First-principles data

We ran r2SCAN with HSE06 band edges on hydrogen in an interstitial position in calcium metasilicate-walstromite and found that its charge-state transition level (−/+) referenced to the VBM is 4.31 eV and its charge-state transition level (−/+) under the CBM is 2.29 eV. When the (10-1) surface plane of calcium diantimonide (P2_1/m, monoclinic) (Ca termination above Sb) is calculated with r2SCAN+rVV10, the out-of-plane displacement of outer calcium atoms (positive away from the slab centre) is -0.25 Å. When SnSe2 (P-3m1) is calculated with r2SCAN+rVV10, the 1L electron affinity is 5.23 eV, the layer thickness z_max − z_min from atomic coordinates is 3.15 Å, the layer strain upon isolation from the bulk is -0.3 %, the bulk interlayer spacing is 6.23 Å and the shortest distance between atoms in adjacent layers is 3.79 Å. When a rubidium monovacancy in ThRb2F6 (P-62m, hexagonal) (at the chemical potential limit most favorable to the defect) is calculated with r2SCAN with HSE06 band edges (remark: further charges may be stable), the formation energy at the VBM for charge state +1 is 1.79 eV, the formation energy at the VBM for charge state 0 is 1.07 eV and the formation energy at the VBM for charge state -1 is 3.48 eV. When the (10-10) surface of ZrFe6P4 (P-6m2) (ending in half a plane of Fe over 2 Fe and, on the other side, ending in half a plane of Fe over 2 P) is calculated with r2SCAN, the mean E_surf is 1.92 J m⁻² and the mean direction-averaged surface stress (tensile positive) is 0.6 N/m. We ran HSE06 on the (010) surface of Ni(VO)2(PO4)2 (P21/c) (ending in P over NiO4, from the bulk band edges) and found that its ionization potential (IP) is 7.63 eV. When the (010) surface plane of sodium aurate (Cmcm, orthorhombic) (Na termination above 2 O, from the bulk band edges) is calculated with HSE06, the electron affinity is 1.48 eV. When TiSe2O6 (P2_1/c, monoclinic) is calculated with r2SCAN, the volume per atom is 14.1 Å³/atom. Experiment gives it a volume of 13.75 Å³/atom (diffraction). When a dilute Hf impurity in orthorhombic SRO is calculated with r2SCAN (remark: it replaces Ru; with a chemical potential of -1.27 eV for the replaced atom), the heat of solution with respect to the pure elemental solute is -9.24 eV. When a europium-on-lanthanum substitution in NbMg2LaN4 (Pmn2_1, orthorhombic) (at the chemical potential limit most favorable to the defect) is calculated with r2SCAN with HSE06 band edges, the formation energy ΔE_f with the Fermi level at the center of the bandgap is 0.44 eV. We ran r2SCAN with HSE06 band edges on hydrogen in an interstitial position in Ag2La2O2TeSe (P4mm, tetragonal) (at the chemical potential limit most favorable to the defect) (remark: further charges may be stable) and found that its formation energy at the VBM for charge state +1 is 0.80 eV and its formation energy at the VBM for charge state -1 is 2.95 eV. We ran r2SCAN with HSE06 band edges on the phosphorus self-interstitial in c-boron phosphide and found that its charge-state transition level (0/+) referenced to the VBM is 0.57 eV, its charge-state transition level (0/+) under the CBM is 1.39 eV, its charge-state transition level (−/0) referenced to the VBM is 1.24 eV and its charge-state transition level (−/0) under the CBM is 0.72 eV. We ran r2SCAN with HSE06 band edges on a nitrogen-on-oxygen substitution in LiZn(CO3)(OH) (Pmn2_1, orthorhombic) (2a site at (0, 0.15, 0.2)) (remark: further charges may be stable) and found that its luminescence band width at 300 K for capture of an electron by the defect with charge 0 is 0.84 eV. When a random solid solution of Cd0.938V0.062S (P6_3mc, hexagonal) is calculated with r2SCAN+rVV10, the ΔE_mix is 11.1 meV/atom, the regular solution parameter Ω is 0.379 eV per shared site, the net spin magnetic moment per atom is 0.09 μ_B/atom, the ρ_calc is 4.71 g/cm3 and the relative volume deviation from Vegard's law is 0.3 %. When a strontium-on-silver substitution in CdAg2GeS4 (Pmn2_1, orthorhombic) (at the chemical potential limit most favorable to the defect) is calculated with r2SCAN with HSE06 band edges (remark: further charges may be stable), the formation energy ΔE_f with the Fermi level at the center of the bandgap is 1.13 eV. We ran r2SCAN+rVV10 with HSE06 band edges on Al on Mg's site in MgZnTe2 (P-4m2) (in the growth that favours it most) (remark: further charges may be stable) and found that its formation energy ΔE_f with the Fermi level at the center of the bandgap is 0.02 eV. When the (111) surface of Nb3Rh (Pm-3n) (ending in Rh over 3 Nb) is calculated with r2SCAN, the electron work function is 3.80 eV. When an electron trapped by its own lattice distortion in gallium iodate (P6_3, hexagonal) is calculated with r2SCAN, the self-trapping energy is 0.92 eV, the level depth from the CBM (E_CBM − E) is 2.51 eV and the lattice deformation energy is 1.59 eV. When an oxygen monovacancy in lutetium molybdate (Pbcn, orthorhombic) (8d site (0.24, 0.32, 0.48)) is calculated with r2SCAN with HSE06 band edges, the zero-phonon line for hole capture in charge state +1 is 3.47 eV, the relaxation energy E_rel (hole capture, initial charge +1) is 0.92 eV, the mean phonon energy ħω for hole capture at q = +1 is 76 meV, the ΔE_b (classical, nonradiative hole capture, q = +1) is 1.77 eV, the emission peak energy for radiative hole capture in charge state +1 is 2.55 eV and the 300 K emission peak width (FWHM) for capture of a VBM hole by the +1 charge state is 0.65 eV. When the (001) surface plane of IrErGe2 (Immm, orthorhombic) (half a layer of Er termination above 2 Ge) is calculated with r2SCAN, the γ_surf is 1.33 J m⁻². We ran HSE06 on a sulfur-on-bromine substitution in praseodymium oxybromide (P4/nmm, tetragonal) (remark: 4f levels left out) and found that its charge-state transition level (2+/3+) referenced to the VBM is 0.27 eV, its charge-state transition level (2+/3+) under the CBM is 5.26 eV, its charge-state transition level (+/2+) referenced to the VBM is 0.75 eV, its charge-state transition level (+/2+) under the CBM is 4.77 eV, its charge-state transition level (0/+) referenced to the VBM is 1.67 eV and its charge-state transition level (0/+) under the CBM is 3.86 eV. We ran r2SCAN on the (001) surface plane of copper tungstate (P-1, triclinic) (O termination above Cu, from the bulk band edges) and found that its electron affinity is 4.95 eV. When the (10-1) surface plane of PdNiSi2 (P2_1/m, monoclinic) (NiPd termination above Si) is calculated with r2SCAN, the direction-averaged surface stress (tensile positive) is 1.8 N/m. We ran r2SCAN on an antimony-on-germanium substitution complexed with a germanium monovacancy in argutite (germania) and found that its metastable charge-state transition level (2−/−) referenced to the VBM is 0.63 eV.